Computed values

r2SCAN meta-GGA run on Sc₂Ti₂O₇ (scandium titanium oxide) (Fd3̄m) finished: volume per atom = 10.8 A^3/atom
CHGNet 0.3.0+D3(BJ) (machine-learned potential) run on Sc₂AlN₃ (scandium aluminum nitride) (Immm), (001)-plane biaxial strain: -1.5% finished: volume per atom = 10.0 A^3/atom
SevenNet-l3i5 (machine-learned potential) run on Pt-Ag-Cu compound PtAgCu₄ (Pm) finished: volume per atom = 13.5 A^3/atom
DFT (PBEsol) run on Co₂Pt₅NiSi₈ (cobalt platinum nickel silicide) (Cm) finished: volume per atom = 13.6 A^3/atom
r2SCAN meta-GGA run on HfTa2TiO8 (Pm), at 8 GPa finished: volume per atom = 11.4 A^3/atom
DFT (PBEsol) run on AlB₃N₂P₂ (Cm) finished: volume per atom = 10.0 A^3/atom
DFT (PBEsol) run on TaZrN₂ (tantalum zirconium nitride) (P6̄) finished: volume per atom = 11.9 A^3/atom
DFT-LDA run on cubic perovskite KCuF₃ finished: volume per atom = 12.2 A^3/atom [experiment: KCuF3 (I4/mcm): volume 13.49 Å³/atom (diffraction)]
DFT (PBE) run on Au5CuSn6 (P-3m1) finished: volume per atom = 23.0 A^3/atom
DFT (PBEsol) run on SrB6 (Pm-3m), -2.4% uniaxial strain along [110] finished: volume per atom = 10.3 A^3/atom
DFT-LDA run on B11 ZrAg (P4/nmm) finished: volume per atom = 18.7 A^3/atom [experiment: volume 19.85 Å³/atom (diffraction)]
DFT (PBEsol) run on InBiO₂ (indium bismuth oxide) (P4mm) finished: volume per atom = 17.9 A^3/atom
rev-vdW-DF2 run on Al₃B₅N₈ (Pmm2), pressure: 6 GPa finished: volume per atom = 9.2 A^3/atom
GFN1-xTB (tight binding) run on InGaN₂ (indium gallium nitride) (Pmc2₁) finished: volume per atom = 14.9 A^3/atom
r2SCAN meta-GGA run on β-LiAl, pressure: 12 GPa finished: volume per atom = 13.4 A^3/atom
CHGNet 0.3.0 (machine-learned potential) run on L11 PtCu finished: volume per atom = 14.0 A^3/atom